Simulation summary

| compound | symmetry | case | functional | remark | result | observed |
|---|---|---|---|---|---|---|
| tetragonal zircon BiVO4 | I41/amd | - | PET-MAD-S 1.6+D3(BJ) (machine-learned potential) | - | direction-averaged lattice contribution to the thermal conductivity at 300 K 2.223 W/m-K; basal-plane (⊥ c) lattice thermal conductivity at T = 300 K 1.740 W/m-K; lattice thermal conductivity parallel to c (300 K) 3.187 W/m-K; mean κ_lat of the monoisotopic crystal at T = 300 K 2.224 W/m-K | BiVO4 (C2/c): thermal conductivity 1.74 W/(m K) (polycrystal, 96% dense, 295 K, laser flash diffusivity with DSC heat capacity) |
| ordered Ge₀.₁₂₅Si₀.₈₇₅ | P-4m2 | (001)-plane biaxial strain: +1.5% | PET-OMat-S (machine-learned potential) | - | direction-averaged lattice contribution to the thermal conductivity at 300 K 58.38 W/m-K; basal-plane (⊥ c) lattice thermal conductivity at T = 300 K 69.15 W/m-K; lattice thermal conductivity parallel to c (300 K) 36.85 W/m-K; mean κ_lat of the monoisotopic crystal at T = 300 K 64.03 W/m-K | - |
| Al2BAs3 | P3m1 | +0.5% uniaxial strain along [0001] | PET-OMAD-S (machine-learned potential) | - | direction-averaged lattice contribution to the thermal conductivity at 300 K 29.12 W/m-K; basal-plane (⊥ c) lattice thermal conductivity at T = 300 K 31.39 W/m-K; lattice thermal conductivity parallel to c (300 K) 24.58 W/m-K; mean κ_lat of the monoisotopic crystal at T = 300 K 29.29 W/m-K | - |
| MgZn₄SSe₄ | R3m | - | DFT-PBEsol | doubtful | direction-averaged lattice contribution to the thermal conductivity at 300 K 10.77 W/m-K; basal-plane (⊥ c) lattice thermal conductivity at T = 300 K 11.79 W/m-K; lattice thermal conductivity parallel to c (300 K) 8.731 W/m-K; mean κ_lat of the monoisotopic crystal at T = 300 K 11.21 W/m-K | - |
| ordered Mg₀.₈Zn₀.₂O | I4/m | - | DFT-r2SCAN | - | direction-averaged lattice contribution to the thermal conductivity at 300 K 19.87 W/m-K; basal-plane (⊥ c) lattice thermal conductivity at T = 300 K 19.75 W/m-K; lattice thermal conductivity parallel to c (300 K) 20.11 W/m-K; mean κ_lat of the monoisotopic crystal at T = 300 K 20.55 W/m-K | - |
| epsilon-InSe | - | at p = 6 GPa | rev-vdW-DF2 | doubtful: two programs disagree under rev-vdW-DF2 | direction-averaged lattice contribution to the thermal conductivity at 300 K 5.455 W/m-K; basal-plane (⊥ c) lattice thermal conductivity at T = 300 K 5.909 W/m-K; mean κ_lat of the monoisotopic crystal at T = 300 K 5.530 W/m-K | InSe (γ, R3m) at ambient pressure: thermal conductivity 10.42 W/(m K) (in the basal plane), thermal conductivity 8.5 W/(m K) (in the basal plane) |
| ordered AlAs₀.₂Sb₀.₈ | I-4 | at p = 0.5 GPa | PET-OMat-S+D3(BJ) (machine-learned potential) | - | direction-averaged lattice contribution to the thermal conductivity at 300 K 28.41 W/m-K; basal-plane (⊥ c) lattice thermal conductivity at T = 300 K 28.83 W/m-K; lattice thermal conductivity parallel to c (300 K) 27.57 W/m-K; mean κ_lat of the monoisotopic crystal at T = 300 K 28.82 W/m-K | - |
| ordered Sn₀.₇₅Ge₀.₂₅O₂ | P-4m2 | - | PET-OMAD-S (machine-learned potential) | - | direction-averaged lattice contribution to the thermal conductivity at 300 K 7.302 W/m-K; basal-plane (⊥ c) lattice thermal conductivity at T = 300 K 8.664 W/m-K; lattice thermal conductivity parallel to c (300 K) 4.578 W/m-K; mean κ_lat of the monoisotopic crystal at T = 300 K 7.379 W/m-K | - |
| La₂O₂Te | I4/mmm | uniaxial strain ε = +0.75% along [110] | PET-OMat-S (machine-learned potential) | - | direction-averaged lattice contribution to the thermal conductivity at 300 K 6.526 W/m-K; basal-plane (⊥ c) lattice thermal conductivity at T = 300 K 8.310 W/m-K; lattice thermal conductivity parallel to c (300 K) 2.956 W/m-K; mean κ_lat of the monoisotopic crystal at T = 300 K 6.710 W/m-K | - |
| chalcopyrite CuBSe2 | I-42d | - | PET-OMat-S (machine-learned potential) | - | direction-averaged lattice contribution to the thermal conductivity at 300 K 5.010 W/m-K; basal-plane (⊥ c) lattice thermal conductivity at T = 300 K 4.782 W/m-K; lattice thermal conductivity parallel to c (300 K) 5.466 W/m-K; mean κ_lat of the monoisotopic crystal at T = 300 K 5.180 W/m-K | - |
| 2H-AlN | - | - | PET-OMat-S+D3(BJ) (machine-learned potential) | - | direction-averaged lattice contribution to the thermal conductivity at 300 K 322.2 W/m-K; basal-plane (⊥ c) lattice thermal conductivity at T = 300 K 329.3 W/m-K; lattice thermal conductivity parallel to c (300 K) 308.0 W/m-K; mean κ_lat of the monoisotopic crystal at T = 300 K 322.6 W/m-K | thermal conductivity 285 W/(m K) (hexagonal), thermal conductivity 285 W/(m K) (300 K), thermal conductivity 250 W/(m K) (ceramic) |
| ZrTiSi₂O₈ | I-4m2 | - | PET-MAD-S 1.6+D3(BJ) (machine-learned potential) | - | direction-averaged lattice contribution to the thermal conductivity at 300 K 10.91 W/m-K; basal-plane (⊥ c) lattice thermal conductivity at T = 300 K 10.28 W/m-K; lattice thermal conductivity parallel to c (300 K) 12.16 W/m-K; mean κ_lat of the monoisotopic crystal at T = 300 K 11.01 W/m-K | - |
| ordered Cd₀.₅Zn₀.₅Se | Pmn2₁ | - | PET-MAD-S 1.6 (machine-learned potential) | - | direction-averaged lattice contribution to the thermal conductivity at 300 K 5.148 W/m-K; mean κ_lat of the monoisotopic crystal at T = 300 K 5.266 W/m-K | - |
| ordered Mg₀.₇₅Zn₀.₂₅O | Pm-3m | - | DFT-r2SCAN | - | direction-averaged lattice contribution to the thermal conductivity at 300 K 25.32 W/m-K; mean κ_lat of the monoisotopic crystal at T = 300 K 26.43 W/m-K | - |
| Ga3P2As | P3m1 | - | PET-OMAD-S (machine-learned potential) | - | direction-averaged lattice contribution to the thermal conductivity at 300 K 32.82 W/m-K; basal-plane (⊥ c) lattice thermal conductivity at T = 300 K 34.76 W/m-K; lattice thermal conductivity parallel to c (300 K) 28.94 W/m-K; mean κ_lat of the monoisotopic crystal at T = 300 K 33.80 W/m-K | - |
| CaI₂ | R-3m | - | r2SCAN+D3(BJ) | doubtful: two programs disagree under rev-vdW-DF2 | direction-averaged lattice contribution to the thermal conductivity at 300 K 2.336 W/m-K; basal-plane (⊥ c) lattice thermal conductivity at T = 300 K 3.163 W/m-K; lattice thermal conductivity parallel to c (300 K) 0.683 W/m-K; mean κ_lat of the monoisotopic crystal at T = 300 K 2.344 W/m-K | - |
| AlBN₂ | P3m1 | (0001)-plane biaxial strain: -0.5% | PET-MAD-S 1.6 (machine-learned potential) | - | direction-averaged lattice contribution to the thermal conductivity at 300 K 31.91 W/m-K; basal-plane (⊥ c) lattice thermal conductivity at T = 300 K 27.02 W/m-K; lattice thermal conductivity parallel to c (300 K) 41.69 W/m-K; mean κ_lat of the monoisotopic crystal at T = 300 K 32.23 W/m-K | - |
| akimotoite (MgSiO₃) | - | - | PET-OMat-S (machine-learned potential) | - | direction-averaged lattice contribution to the thermal conductivity at 300 K 20.02 W/m-K; basal-plane (⊥ c) lattice thermal conductivity at T = 300 K 22.11 W/m-K; lattice thermal conductivity parallel to c (300 K) 15.82 W/m-K; mean κ_lat of the monoisotopic crystal at T = 300 K 20.35 W/m-K | MgSiO3 (enstatite, Pbca): thermal conductivity 4.34 W/(m K) (293 K), thermal conductivity 4.47 W/(m K) (293 K) |
| YAgTe₂ | P3m1 | - | DFT-r2SCAN | doubtful | direction-averaged lattice contribution to the thermal conductivity at 300 K 1.060 W/m-K; basal-plane (⊥ c) lattice thermal conductivity at T = 300 K 1.227 W/m-K; mean κ_lat of the monoisotopic crystal at T = 300 K 1.061 W/m-K | - |
| SrO₂ | C2/c | at p = 2.5 GPa | PET-OMAD-S (machine-learned potential) | - | direction-averaged lattice contribution to the thermal conductivity at 300 K 5.330 W/m-K; mean κ_lat of the monoisotopic crystal at T = 300 K 5.341 W/m-K | - |
| Ga₂AlN₃ | P3m1 | uniaxial strain ε = +3% along [0001] | PET-MAD-S 1.6 (machine-learned potential) | - | direction-averaged lattice contribution to the thermal conductivity at 300 K 115.4 W/m-K; basal-plane (⊥ c) lattice thermal conductivity at T = 300 K 130.8 W/m-K; lattice thermal conductivity parallel to c (300 K) 84.70 W/m-K; mean κ_lat of the monoisotopic crystal at T = 300 K 127.7 W/m-K | - |
| ordered GaAs₀.₂₅P₀.₇₅ | P-43m | - | PET-OMAD-S (machine-learned potential) | - | direction-averaged lattice contribution to the thermal conductivity at 300 K 35.61 W/m-K; mean κ_lat of the monoisotopic crystal at T = 300 K 36.70 W/m-K | - |
| BeZnSeTe | P3m1 | at 0.5 GPa | DFT-r2SCAN | - | direction-averaged lattice contribution to the thermal conductivity at 300 K 20.82 W/m-K; basal-plane (⊥ c) lattice thermal conductivity at T = 300 K 22.56 W/m-K; lattice thermal conductivity parallel to c (300 K) 17.36 W/m-K; mean κ_lat of the monoisotopic crystal at T = 300 K 22.86 W/m-K | - |
| anatase-type ZrO2 | I41/amd | +2.4% biaxial strain in the (110) plane | PET-OMat-S (machine-learned potential) | - | direction-averaged lattice contribution to the thermal conductivity at 300 K 11.73 W/m-K; basal-plane (⊥ c) lattice thermal conductivity at T = 300 K 13.86 W/m-K; lattice thermal conductivity parallel to c (300 K) 7.463 W/m-K; mean κ_lat of the monoisotopic crystal at T = 300 K 11.82 W/m-K | unstrained ZrO2 (fluorite, Fm-3m): thermal conductivity 2.1 W/(m K); unstrained ZrO2 (phase not stated): thermal conductivity 1.97 W/(m K), thermal conductivity 2 W/(m K) (typical value) |
| zinc blende ZnSe | F-43m | - | PET-MAD-S 1.6 (machine-learned potential) | - | direction-averaged lattice contribution to the thermal conductivity at 300 K 22.01 W/m-K; mean κ_lat of the monoisotopic crystal at T = 300 K 23.43 W/m-K | thermal conductivity 0.19 W/(cm K), or 19 W/(m K) (298 K) |
| GaAl₂N₃ | I4/mmm | (001)-plane biaxial strain: -0.8% | PET-OMat-S (machine-learned potential) | - | direction-averaged lattice contribution to the thermal conductivity at 300 K 22.77 W/m-K; basal-plane (⊥ c) lattice thermal conductivity at T = 300 K 24.95 W/m-K; lattice thermal conductivity parallel to c (300 K) 18.41 W/m-K; mean κ_lat of the monoisotopic crystal at T = 300 K 22.91 W/m-K | - |
| Zn₃S₂Te | I-4m2 | uniaxial strain ε = -1% along [001] | PET-OMat-S (machine-learned potential) | - | direction-averaged lattice contribution to the thermal conductivity at 300 K 8.891 W/m-K; basal-plane (⊥ c) lattice thermal conductivity at T = 300 K 10.15 W/m-K; mean κ_lat of the monoisotopic crystal at T = 300 K 9.231 W/m-K | - |
| zinc blende MgTe | - | uniaxial strain ε = -1% along [110] | PET-OMAD-S (machine-learned potential) | - | direction-averaged lattice contribution to the thermal conductivity at 300 K 9.535 W/m-K; mean κ_lat of the monoisotopic crystal at T = 300 K 9.836 W/m-K | - |
| 15R-ZnS | R3m | (0001)-plane biaxial strain: +4.5% | DFT-PBEsol | doubtful: a label or description may not fit the structure that was computed | direction-averaged lattice contribution to the thermal conductivity at 300 K 17.14 W/m-K; basal-plane (⊥ c) lattice thermal conductivity at T = 300 K 17.38 W/m-K; lattice thermal conductivity parallel to c (300 K) 16.66 W/m-K; mean κ_lat of the monoisotopic crystal at T = 300 K 17.83 W/m-K | unstrained ZnS (F-43m): thermal conductivity 18.6 W/(m K) (polycrystal, 99.99% dense, 300 K, steady-state longitudinal heat flow); unstrained ZnS (phase not stated): thermal conductivity 27 W/(m K) (polycrystal, CVD, multispectral grade); unstrained ZnS (wurtzite, P63mc): thermal conductivity 27 W/(m K) (in the basal plane) |
| Cd2TeSe | P-4m2 | - | DFT-r2SCAN | - | direction-averaged lattice contribution to the thermal conductivity at 300 K 4.799 W/m-K; basal-plane (⊥ c) lattice thermal conductivity at T = 300 K 4.868 W/m-K; lattice thermal conductivity parallel to c (300 K) 4.662 W/m-K; mean κ_lat of the monoisotopic crystal at T = 300 K 4.867 W/m-K | - |
| Mg5ZnO6 | P4/mmm | at 4.5 GPa | PET-MAD-S 1.6 (machine-learned potential) | - | direction-averaged lattice contribution to the thermal conductivity at 300 K 25.66 W/m-K; basal-plane (⊥ c) lattice thermal conductivity at T = 300 K 28.84 W/m-K; lattice thermal conductivity parallel to c (300 K) 19.29 W/m-K; mean κ_lat of the monoisotopic crystal at T = 300 K 27.58 W/m-K | - |
| SrMg₅N₂Sb₂ | I4/mmm | - | DFT-PBEsol | - | direction-averaged lattice contribution to the thermal conductivity at 300 K 4.257 W/m-K; basal-plane (⊥ c) lattice thermal conductivity at T = 300 K 4.581 W/m-K; lattice thermal conductivity parallel to c (300 K) 3.608 W/m-K; mean κ_lat of the monoisotopic crystal at T = 300 K 4.306 W/m-K | - |